{"formula": "tetragonal RuSrO3", "sg": "P4/mmm", "xc": "DFT-PBE", "lattice constant a [Å]": 3.990, "lattice constant c [Å]": 3.923, "density [g/cm³]": 6.292, "mean distance to the nearest neighbour [Å]": 2.142, "experimental value": "RuSrO3 (orthorhombic perovskite, Pnma): density = 6518 kg/m³"}
{"formula": "W6GaAl", "sg": "Pm-3", "xc": "DFT-PBEsol", "lattice constant a [Å]": 4.955, "density [g/cm³]": 16.38, "mean distance to the nearest neighbour [Å]": 2.548, "shortest distance from Ga to its first shell of neighbours [Å]": 2.770, "longest distance from Ga to its first shell of neighbours [Å]": 2.770}
{"formula": "trigonal AlInCu2Se4", "sg": "P-3m1", "case": "+2.25% [11-20] uniaxial strain", "xc": "DFT-PBE", "lattice constant a [Å]": 3.950, "lattice constant c [Å]": 14.72, "density [g/cm³]": 4.808, "mean distance to the nearest neighbour [Å]": 2.373, "shortest distance from Al to its first shell of neighbours [Å]": 2.607, "longest distance from Al to its first shell of neighbours [Å]": 2.661}
{"formula": "KPdFeF5", "sg": "Imma", "xc": "PBE+U", "lattice constant a [Å]": 6.358, "lattice constant b [Å]": 7.442, "lattice constant c [Å]": 10.84}
{"formula": "Ti4TaW3C4", "sg": "Cm", "case": "+2% biaxial strain in the (001) plane", "xc": "DFT-r2SCAN", "lattice constant a [Å]": 10.79, "lattice constant b [Å]": 6.017, "lattice constant c [Å]": 5.919, "density [g/cm³]": 10.29, "mean distance to the nearest neighbour [Å]": 2.111, "shortest distance from C to its first shell of neighbours [Å]": 2.078}
{"formula": "tetragonal CdBaSb2", "sg": "I4/mmm", "case": "(001) in-plane biaxial strain of -4.5%", "xc": "DFT-PBEsol", "lattice constant a [Å]": 4.322, "lattice constant c [Å]": 25.02, "density [g/cm³]": 7.010, "mean distance to the nearest neighbour [Å]": 3.068, "shortest distance from Ba to its first shell of neighbours [Å]": 3.443, "longest distance from Ba to its first shell of neighbours [Å]": 4.113, "experimental value": "unstrained CdBaSb2 (SrZnBi2 type, I4/mmm): a = 4.558, c = 24.16 Å (single crystal, X-ray diffraction), density = 6.56 g/cm³ (single crystal, X-ray density, X-ray diffraction)"}
{"formula": "orthorhombic PtGe2", "sg": "Pnnm", "case": "(100) in-plane biaxial strain of -0.5%", "xc": "DFT-PBE", "lattice constant a [Å]": 5.858, "lattice constant b [Å]": 6.250, "lattice constant c [Å]": 2.965, "density [g/cm³]": 10.41, "mean distance to the nearest neighbour [Å]": 2.528, "shortest distance from Pt to its first shell of neighbours [Å]": 2.528, "experimental value": "PtGe2 (Pnnm): a = 5.779, b = 6.197, c = 2.914 Å (diffraction, on the paper's own axes)"}
{"formula": "triclinic TiHfZr2O8", "sg": "P1", "xc": "DFT (LDA)", "lattice constant a [Å]": 5.000, "lattice constant b [Å]": 5.088, "lattice constant c [Å]": 5.181, "density [g/cm³]": 6.856, "mean distance to the nearest neighbour [Å]": 2.005, "longest distance from Zr to its first shell of neighbours [Å]": 2.229}
{"formula": "CoRhAs", "sg": "P-62m", "case": "at 4 GPa", "xc": "DFT-PBEsol", "lattice constant a [Å]": 6.257, "lattice constant c [Å]": 3.483, "density [g/cm³]": 9.987, "mean distance to the nearest neighbour [Å]": 2.380, "shortest distance from As to its first shell of neighbours [Å]": 2.326, "longest distance from As to its first shell of neighbours [Å]": 2.596}
{"formula": "orthorhombic MnCsGeO4", "sg": "Pna2_1", "xc": "PBE+U", "lattice constant a [Å]": 9.364, "lattice constant b [Å]": 10.01, "lattice constant c [Å]": 5.298}
{"formula": "trigonal ordered In0.5Al0.5N", "sg": "P3m1", "xc": "DFT-PBE", "lattice constant a [Å]": 3.347, "lattice constant c [Å]": 16.41, "density [g/cm³]": 5.312, "mean distance to the nearest neighbour [Å]": 1.992, "shortest distance from In to another atom [Å]": 2.110}
{"formula": "baddeleyite-type TiO2", "sg": "P2_1/c", "case": "(001) in-plane biaxial strain of +1.6%", "xc": "DFT-PBEsol", "lattice constant a [Å]": 4.860, "lattice constant b [Å]": 4.944, "lattice constant c [Å]": 4.962, "density [g/cm³]": 4.532, "mean distance to the nearest neighbour [Å]": 1.933, "shortest distance from O to its first shell of neighbours [Å]": 1.893, "experimental value": "unstrained TiO2 (akaogiite, P21/c): density = 4.72 g/cm³"}
{"formula": "CuPt-type GaAs0.5Sb0.5", "case": "pressure: 1.5 GPa", "xc": "DFT-PBE", "lattice constant a [Å]": 4.202, "lattice constant c [Å]": 20.60, "density [g/cm³]": 5.316, "mean distance to the nearest neighbour [Å]": 2.527, "shortest distance from Ga to its first shell of neighbours [Å]": 2.478, "longest distance from Ga to its first shell of neighbours [Å]": 2.662}
{"formula": "rhombohedral Ga5P2As2Sb", "sg": "R3m", "xc": "DFT-PBE", "lattice constant a [Å]": 4.062, "lattice constant c [Å]": 49.86, "density [g/cm³]": 4.770, "mean distance to the nearest neighbour [Å]": 2.448, "shortest distance from Sb to its first shell of neighbours [Å]": 2.580, "longest distance from Sb to its first shell of neighbours [Å]": 2.683}
{"formula": "ZrVTa2Si2", "sg": "Amm2", "case": "at 6 GPa", "xc": "DFT-r2SCAN", "lattice constant a [Å]": 4.406, "lattice constant b [Å]": 3.513, "lattice constant c [Å]": 12.21, "density [g/cm³]": 9.847, "mean distance to the nearest neighbour [Å]": 2.563, "mean distance from the V site to its 12 nearest neighbours [Å]": 2.845}
{"formula": "trigonal Y2PTe2S", "sg": "P-3m1", "xc": "DFT-PBE", "lattice constant a [Å]": 3.922, "lattice constant c [Å]": 11.09, "density [g/cm³]": 5.574, "mean distance to the nearest neighbour [Å]": 2.807}